Computed values

orthorhombic Ga3AsN2 (#36) by HSE06@PBE -> calculated widest gap near the Fermi level 2.287 eV, calculated gap between filled and empty levels 2.287 eV
monoclinic SiGe5N8 (#6) by r2SCANh -> calculated widest gap near the Fermi level 3.858 eV, calculated gap between filled and empty levels 3.858 eV
trigonal Zn2SSe (#156), cadmium replacing zinc (CdZn) (next to 1 S and 3 Se), on 1 of 18 sublattice sites by r2SCAN -> calculated widest gap near the Fermi level 1.966 eV, calculated gap between filled and empty levels 1.966 eV
MgZnO2 (Cmmm), neutral Mg interstitial, 32-atom cell by HSE06 -> calculated widest gap near the Fermi level 2.050 eV, calculated gap between filled and empty levels 2.050 eV; vs measured: MgZnO2 (alloy, P63mc): band gap 4.5 eV (film)
monoclinic ZrHfO4 (#4) by PBEsol -> calculated widest gap near the Fermi level 3.677 eV, calculated gap between filled and empty levels 3.677 eV
trigonal CdMgSe2 (#156), neutral selenium antisite on the magnesium site (SeMg), calculated in a cell of 36 atoms by r2SCAN -> calculated widest gap near the Fermi level 1.376 eV, calculated gap between filled and empty levels 1.376 eV
Cd2Zn3S4Se (Cm), Br substituting for S (site 4 of 4), 1 in 12 by r2SCAN -> calculated widest gap near the Fermi level 1.018 eV, calculated gap between filled and empty levels 0.000 eV
monoclinic Mo2W2Se5Te3 (#8), neutral tellurium antisite on the selenium site (TeSe) (site 1 of 5), calculated in a cell of 24 atoms by rev-vdW-DF2 -> calculated widest gap near the Fermi level 0.743 eV, calculated gap between filled and empty levels 0.743 eV
TiSn3S8 (R-3m) by B3LYP -> calculated widest gap near the Fermi level 1.796 eV, calculated gap between filled and empty levels 1.796 eV
trigonal Al5Ga3As4Sb4 (#156) by PBE0 -> calculated widest gap near the Fermi level 0.959 eV, calculated gap between filled and empty levels 0.959 eV
monoclinic GeSi2N4 (#11) by r2SCAN -> calculated widest gap near the Fermi level 3.936 eV, calculated gap between filled and empty levels 3.936 eV
hexagonal TiO2 (#180), neutral oxygen interstitial (O_i), calculated in a cell of 27 atoms by LDA -> calculated widest gap near the Fermi level 2.478 eV, calculated gap between filled and empty levels 2.478 eV; vs measured: undoped TiO2 (phase not stated): band gap 3.04 eV
GaSc3N4 (Pmmm), neutral Sc-on-Ga antisite, 32-atom cell by HSE06 -> calculated widest gap near the Fermi level 1.399 eV, calculated gap between filled and empty levels 1.399 eV
monoclinic TiZrSi2O8 (#6) by PBE0 -> calculated widest gap near the Fermi level 6.799 eV, calculated gap between filled and empty levels 6.799 eV
SnSi4C5 (P3m1), neutral Si-on-C antisite (site 4 of 5), 40-atom cell by HSE06 -> calculated widest gap near the Fermi level 1.128 eV, calculated gap between filled and empty levels 1.128 eV
monoclinic Cd4SSeTe2 (#6), chlorine replacing sulfur (ClS), on 1 of 4 sublattice sites by r2SCAN -> calculated widest gap near the Fermi level 0.638 eV, calculated gap between filled and empty levels 0.000 eV
phenacite-type Ge3N4, silicon replacing germanium (SiGe), on 1 of 12 sublattice sites by HSE06@PBE (remark: doubtful) -> calculated widest gap near the Fermi level 3.844 eV
monoclinic Ge3SiO8 (#5), neutral silicon antisite on the germanium site (SiGe) (site 1 of 2), calculated in a cell of 24 atoms by PBE+D3(BJ) -> calculated widest gap near the Fermi level 4.098 eV, calculated gap between filled and empty levels 4.098 eV
monoclinic Si3CO8 (#5), neutral vacancy on the oxygen sublattice (VO) (site 2 of 4), calculated in a cell of 24 atoms by PBE+D3(BJ) -> calculated widest gap near the Fermi level 5.675 eV, calculated gap between filled and empty levels 5.675 eV
rhombohedral FeCr3O6 (#146), neutral iron interstitial (Fe_i), calculated in a cell of 40 atoms by PBE -> calculated widest gap near the Fermi level 0.397 eV, calculated gap between filled and empty levels 0.000 eV
rhombohedral ZnGaInO4 (#160) by PBE+D3 -> calculated widest gap near the Fermi level 1.358 eV, calculated gap between filled and empty levels 1.358 eV; vs measured: ZnGaInO4 (R-3m): band gap 3.5 eV (single crystal)
tetragonal SnHgCdS4 (#82), neutral tin antisite on the mercury site (SnHg), calculated in a cell of 35 atoms by HSE06@PBE -> calculated widest gap near the Fermi level 1.062 eV, calculated gap between filled and empty levels 1.062 eV
rhombohedral InF3 (#167) by revTPSS -> calculated widest gap near the Fermi level 4.249 eV, calculated gap between filled and empty levels 4.249 eV; vs measured: band gap 8.2 eV
monoclinic V2ZnO6 (#5), hafnium replacing vanadium (Hf_V), on 1 of 8 sublattice sites by PBE+U -> calculated widest gap near the Fermi level 2.561 eV, calculated gap between filled and empty levels 0.087 eV; vs measured: undoped V2ZnO6 (C2/m): band gap 2.09 eV (powder, diffuse reflectance)